First-principles data

Compound & Symmetry & Case & experiment & Method & Remark & Result \\
\hline
LaScCu₂O₂Te₂ & P4mm & at the lattice parameters of YScCu₂O₂Te₂ & - & AM05+U & - & calculated band gap 0.47 eV \\
Ga$_{2}$SbTe$_{4}$ & I4/m & - & - & PET-OMAD-S (machine-learned potential) & - & elastic constant C44 15.71 GPa; Poisson's ratio (Hill average) 0.180; longitudinal speed of sound in a polycrystal 2.656 km/s; transverse speed of sound in a polycrystal 1.660 km/s; elastic Debye temperature 175.5 K \\
AlN & F-43m & - & AlN (P63mc): volume = 10.43 Å³/atom (diffraction) & PET-OMat-S (machine-learned potential) & - & volume 10.7 Å³/atom \\
TiNbW2N4 & Amm2 & - & - & DFT (r2SCAN) & - & calculated band gap 0.00 eV \\
BaCdOSe & P63mc & - & - & PET-OMAD-S+D3(BJ) (machine-learned potential) & - & volume 23.9 Å³/atom \\
Ga7Sb5As2 & R3m & at 2 GPa & - & PET-OMAD-S+D3(BJ) (machine-learned potential) & - & volume 25.1 Å³/atom \\
PbGe$_{2}$Si$_{5}$ & Cm & - & - & DFT (LDA) & - & volume 21.8 Å³/atom \\
Ti$_{2}$Nb$_{2}$Ru & I4/mmm & - & - & DFT (LDA) & doubtful: it includes the strain energy of another functional's geometry & formation energy -0.28 eV/atom \\